Simulation summary

Compound; Space group; System; measured; Functional; Mean atomic volume [Å³/atom]
solid hydrogen peroxide (HO); P41212, tetragonal; biaxially strained by +0.8% in the (110) plane; unstrained HO (P41212): volume 8.24 Å³/atom (diffraction); rVV10; 7.7
BiSbTe5; Cm; -; -; r2SCAN+D3(BJ); 37.7
N6Zn; P21/c, monoclinic; ε_[010] = -1.5%, uniaxial; -; r2SCAN+D3(BJ); 13.4
Ag2CaSe4Si; I222, orthorhombic; -; -; optB86b-vdW; 24.0
InGaB2N4; Amm2; +1.2% uniaxial strain along [010]; -; r2SCAN+D3(BJ)-ATM; 9.3
B3 magnesium selenide; -; biaxially strained by +2.4% in the (111) plane; -; r2SCAN meta-GGA; 27.1
Fe2HfMn2Si4Zr; C222, orthorhombic; -; -; DFT (PBEsol); 13.7
NRe3; P-6m2, hexagonal; -; -; r2SCAN-L; 12.4
AgAlCuIn3; I212121, orthorhombic; -; -; r2SCAN meta-GGA; 21.0
GaAs; P42/mnm; -; GaAs (F-43m): volume 22.59 Å³/atom (diffraction); r2SCAN meta-GGA; 24.0
B2 CoGa; -; at 6 gigapascals; CoGa (Pm-3m) at ambient pressure: volume 11.92 Å³/atom (diffraction); r2SCAN meta-GGA; 11.2
CN2SiTi4; Pmm2, orthorhombic; -; -; rMS-RPBEl; 13.1
ClLiNa2O; P4/mmm, tetragonal; -; -; DFT-LDA; 14.8
HfAlC2; P4/mmm; -1.2% uniaxial strain along [001]; -; DFT (PBEsol); 11.2
C5GeSi6; P31m, trigonal; -; -; mBEEF; 11.6
copper gallium sulfide; Cc, monoclinic; -; CuGaS2 (I-42d): volume 18.72 Å³/atom (diffraction); DFT-LDA; 18.0
Pd3Sc2Sn2; R3m, rhombohedral; -; -; PET-OMAD-S (machine-learned potential); 18.7
MnIrBr6; R-3; -; -; vdW-DF-cx; 23.5
AlInY4Zn2; R-3m, rhombohedral; -; -; r2SCAN meta-GGA; 23.9
tellurium dioxide; C2, monoclinic; at 1.5 gigapascals; TeO2 (P41212) at ambient pressure: volume 14.70 Å³/atom (diffraction); PET-OMat-S (machine-learned potential); 15.5
post-perovskite magnesium metagermanate; Cmcm, orthorhombic; biaxially strained by +1% in the (010) plane; unstrained MgGeO3 (C2/c): volume 10.88 Å³/atom (293 K, diffraction); rigid-ion Morse (force field); 9.5
Ga2HfMg; P4/mmm, tetragonal; -; -; DFT-LDA; 16.8
platinum; Fm-3m, cubic; -; volume 15.08 Å³/atom (diffraction); AM05; 14.9
AlCd2NO2; Cmc21, orthorhombic; -; -; DFT (PBEsol); 13.7